DFT results

We ran HSE06@PBE on ordered GaSe0.5S0.5 (Cm, no. 8) and found that its calculated E_g (direct) is 1.906 eV.

When scandium oxide (P-3m1, no. 164) is calculated with DFT-PBE (remark: without LO-TO splitting), the highest phonon wavenumber at q = 0 (without LO–TO splitting) is 534 cm-1. In the lab, Sc2O3 (Ia-3) shows a highest zone-centre phonon of 669 cm⁻¹ (powder, Raman).

We ran DFT-PBE on LaLuO3 (C2/m) (-0.75% uniaxial strain along [010]) and found that its cell volume per atom is 14.8 A^3/atom.

We ran RPBE on CrFeHgZn (P4mm, no. 99) (pressure: 2 GPa) (remark: not the ground state; doubtful: it relaxed to a cell whose proportions differ from the given one's by over 8%) and found that its density of states within about 0.2 eV of the Fermi energy is 0.616 states/eV per atom, its Fermi-surface average of v_F is 3.061 10⁵ m/s, its spin polarization near the Fermi level is -36.91 % and its highest spin moment of any atom is 3.434 Bohr magnetons.